First-principles data

MS-B86bl run on MgIr2Ga (Fm-3m) finished: atomic volume = 14 A^3/atom
PBEsol run on BaMg2O3 (Immm), ε_biax = +1.6% in the (100) plane finished: atomic volume = 13 A^3/atom
HSE03 run on GdGaAl3 (I4mm) finished: atomic volume = 20 A^3/atom
r2SCAN run on Cu2HgSnS4 (I-42m) finished: atomic volume = 21 A^3/atom
r2SCAN run on BaSrCuO2Se (I4/mmm) finished: atomic volume = 19 A^3/atom
PBEsol run on SrCaMnSeO6 (I-4) (remark: not the ground state) finished: atomic volume = 11 A^3/atom
PET-OMat-S+D3(BJ) (machine-learned potential) run on ilmenite-type ZnTiO3 (R-3) finished: atomic volume = 10 A^3/atom
LDA run on LaScGa4 (P6/mmm) finished: atomic volume = 19 A^3/atom
r2SCAN+D3(BJ)+SOC run on CNH6F (R3m) finished: atomic volume = 8 A^3/atom
MS0 run on Na2Be2SbAs (P-6m2), 1/1 superlattice finished: atomic volume = 21 A^3/atom
r2SCAN run on SrCaAlTaO6 (F-43m) finished: atomic volume = 12 A^3/atom
HSE06 run on Li2RhSb (F-43m) finished: atomic volume = 15 A^3/atom
SCAN run on wurtzite BeO (P63mc), +0.75% biaxial strain in the (11-20) plane finished: atomic volume = 7 A^3/atom [experiment: unstrained BeO (P63mc): volume 6.90 Å³/atom (diffraction)]
optB86b-vdW run on KGeO6I (P312), uniaxial [1-100] strain of +1.2% finished: atomic volume = 15 A^3/atom
PET-OMAD-S (machine-learned potential) run on ordered Sn0.125Si0.875 (Amm2) finished: atomic volume = 22 A^3/atom
r2SCAN+D3(BJ)-ATM run on MgAg2SnS4 (P-42m), ε_biax = -3% in the (001) plane finished: atomic volume = 23 A^3/atom